Computed values

crystal; space group; case; theory; remark; volume [Å3/atom]; measured
Fe3Co2Ni; Cmmm; -; EAM (force field); doubtful: it relaxed to a cell whose proportions differ from the given one's by over 8%; 11.4; -
SnSrHf2O6; Pmm2; -; DFT-PBE; -; 14.5; -
Y6CoBr10; P-1; -2% uniaxial strain along [100]; DFT-PBEsol; doubtful: the cells may differ in a second way, such as a distortion that only some of them made, so their differences needn't come from the stated change; 29.5; -
A-type Y2O3; P-3m1; at 3 GPa; DFT-PBE; -; 13.5; Y2O3 (Ia-3) at ambient pressure: volume = 14.90 Å³/atom (295 K, diffraction)
Ge2Ga2S5; P-3m1; -; DFT (LDA); -; 18.2; -
Bi2Ru2O7; Fd-3m; +0.5% biaxial strain in the (001) plane; DFT (LDA); -; 12.1; -
Ti3C2Ta; P63/mmc; -; PET-OMat-S (machine-learned potential); -; 13.0; -
ZrTiS4; Cmmm; -; WC; -; 20.9; -
K5RbS6; Amm2; -; PET-OMAD-S (machine-learned potential); -; 30.2; -
NiAs-type magnesium selenide; -; -; WC; -; 20.4; -
InTaS2Se2; Pm; +0.5% biaxial strain in the (100) plane; PET-MAD-S 1.6+D3(BJ) (machine-learned potential); -; 23.6; -
hexagonal Ni3Pd; P6_3/mmc, hexagonal; -; DFT-PBE; -; 12.1; -
paraelectric lithium tantalate; -; -; WC; -; 10.6; LiTaO3 (R3c): volume = 10.56 Å³/atom (diffraction)
orthorhombic SrTaNb2O6; Amm2, orthorhombic; -0.8% uniaxial strain along [001]; SevenNet-l3i5 (machine-learned potential); -; 13.1; -
vacancy-ordered double perovskite rubidium hexabromostannate; Fm-3m, cubic; -; DFT (LDA); -; 30.6; -
CdI2-type magnesium bromide; -; -0.5% biaxial strain in the (0001) plane; DFT (LDA); -; 24.9; -
monoclinic Ge3Si3N8; C2, monoclinic; +2% biaxial strain in the (010) plane; DFT-PBEsol; -; 10.6; -
tetragonal PtAl3; P4/mmm, tetragonal; -; EAM (force field); -; 15.6; -
ruthenium; -; +1.5% biaxial strain in the (10-10) plane; EAM (force field); -; 14.1; unstrained Ru (P63/mmc): volume = 13.55 Å³/atom (diffraction)
orthorhombic Ba2CuFe2P4; Ibam, orthorhombic; -; DFT-PBE; -; 21.3; -
Pb2SnTiO6; Fm-3m; -; DFT (r2SCAN); -; 12.8; -
monoclinic PdNi3Si4; Pm, monoclinic; +1.5% biaxial strain in the (001) plane; DFT-PBEsol; -; 12.7; -
monoclinic molybdenum sulfide selenide; C2/m, monoclinic; -; PET-OMat-S+D3(BJ) (machine-learned potential); -; 18.6; -
monoclinic Na4B2O5; C2/c, monoclinic; +2% biaxial strain in the (100) plane; PET-MAD-S 1.6 (machine-learned potential); -; 11.4; unstrained Na4B2O5 (C2/c): volume = 11.42 Å³/atom (diffraction)
rhombohedral manganese(II) oxide; R-3m, rhombohedral; -; DFT-PBE; -; 10.9; MnO (Fm-3m): volume = 10.96 Å³/atom (diffraction)
orthorhombic strontium stannate; Imma, orthorhombic; -; revPBE+D3; -; 14.0; SrSnO3 (Pnma): volume = 13.13 Å³/atom (diffraction)
omega-niobium; -; -; RPBE; -; 18.7; Nb (Im-3m): volume = 18.56 Å³/atom (diffraction)
hexagonal NbWC2; P-6m2, hexagonal; -; DFT (r2SCAN); -; 12.7; -
ε-FeSi; P213; -; DFT-PBE; -; 11.1; -
monoclinic Hf3ZrSe8; C2/m, monoclinic; -1% biaxial strain in the (100) plane; PBE+D3(BJ); -; 23.9; -
orthorhombic Ru3Ir; Imm2, orthorhombic; +0.8% biaxial strain in the (100) plane; CHGNet 0.3.0 (machine-learned potential); -; 14.2; -
rhombohedral VAlO3; R-3, rhombohedral; -; PBE+U; -; 9.7; -